DFT results

According to r2SCANh, InCd2NaSe3S (#8) (at the lattice parameters of NaCd2GaSe3S) has a calculated minimum vertical band gap of 2.156 eV.
At the GAM level, yttrium niobium oxide (YNbO4) (#12) shows a calculated minimum vertical band gap of 3.814 eV. As measured, YNbO4 (C2/c) has an optical gap of 4.4 eV (at an unstated temperature, from Tauc plots of transmittance, on a single crystal).
At the HSE06 level, the Li-Ta-Pt-Zn compound LiTaPtZn (#216) shows a calculated minimum vertical band gap of 1.544 eV.
At the DD-RSH-CAM level, ordered WSe0.25Te1.75 (#8) (+1.6% uniaxial deformation along [001], cell otherwise fixed) shows a calculated minimum vertical band gap of 1.118 eV.
According to HSE06, In3AlP2As2 (C2) has a calculated minimum vertical band gap of 1.459 eV.
According to r2SCAN+D3(BJ), SnS2 (R-3m) (+1.6% biaxial strain in the (0001) plane, other dimensions held) has a calculated minimum vertical band gap of 1.989 eV. Measurements on unstrained SnS2 (CdI2 type, P-3m1) find a smallest direct gap of 2.88 eV (single crystal, forbidden direct transitions, optical absorption).
According to PBEsol, strontium tin oxide (Sr2SnO4) (#11) has a calculated minimum vertical band gap of 2.513 eV. As measured, Sr2SnO4 (Cmce) has an optical gap of 4.6 eV (roughly, at an unstated temperature, by optical absorption).
At the r2SCAN+D3(BJ) level, beryllium cadmium zinc selenide (BeCd2ZnSe4) (#160) shows a calculated minimum vertical band gap of 1.459 eV.